{"formula": "Co6WNb", "sg": "#187", "xc": "PET-OMat-S (machine-learned potential)", "remark": "without LO-TO splitting", "highest zone-center phonon frequency [cm-1]": 290}
{"formula": "MgSr", "sg": "#221", "case": "2 GPa", "xc": "PET-MAD-S 1.6 (machine-learned potential)", "remark": "without LO-TO splitting", "highest zone-center phonon frequency [cm-1]": 190}
{"formula": "LuAlO3", "sg": "R3c", "case": "+1.6% biaxial strain in the (0001) plane, other dimensions held", "xc": "PBEsol", "remark": "without LO-TO splitting", "highest zone-center phonon frequency [cm-1]": 706}
{"formula": "Cd2AsBr", "sg": "#156", "xc": "PET-OMAD-S+D3(BJ) (machine-learned potential)", "remark": "without LO-TO splitting", "highest zone-center phonon frequency [cm-1]": 229}
{"formula": "TiS", "sg": "#187", "xc": "GFN1-xTB (tight binding)", "remark": "without LO-TO splitting", "highest zone-center phonon frequency [cm-1]": 290}
{"formula": "ordered CdS0.5Te0.5", "sg": "#156", "case": "(0001) plane strained biaxially by +3%", "xc": "PET-OMat-S (machine-learned potential)", "remark": "without LO-TO splitting", "highest zone-center phonon frequency [cm-1]": 236}
{"formula": "rock-salt RbCl", "sg": "#225", "case": "in the unit cell of KCl", "xc": "LDA", "remark": "without LO-TO splitting", "highest zone-center phonon frequency [cm-1]": 187, "lab value": "RbCl (Fm-3m): highest zone-centre phonon = 118 cm⁻¹ (film, far-infrared transmission)"}
{"formula": "WLaAs3", "sg": "#167", "xc": "PET-OMat-S (machine-learned potential)", "remark": "without LO-TO splitting", "highest zone-center phonon frequency [cm-1]": 264}
{"formula": "NaCl-type ScS", "xc": "PET-OMat-S (machine-learned potential)", "remark": "without LO-TO splitting", "highest zone-center phonon frequency [cm-1]": 304}
{"formula": "WS2", "sg": "#194", "case": "+1.5% [1-100] uniaxial strain", "xc": "PBE+D3(BJ)", "remark": "without LO-TO splitting", "highest zone-center phonon frequency [cm-1]": 436, "lab value": "WS2 (P63/mmc): highest zone-centre phonon = 438 cm⁻¹ (at 300 K, by infrared reflectance, on a pressed pellet)"}
{"formula": "NiCoSi4", "sg": "#123", "case": "+2% [001] uniaxial strain, lateral dimensions fixed", "xc": "PET-OMat-S (machine-learned potential)", "remark": "without LO-TO splitting", "highest zone-center phonon frequency [cm-1]": 367}
{"formula": "Mg4Cd3S4Se3", "sg": "#160", "xc": "SevenNet-l3i5+D3(BJ) (machine-learned potential)", "remark": "without LO-TO splitting", "highest zone-center phonon frequency [cm-1]": 368}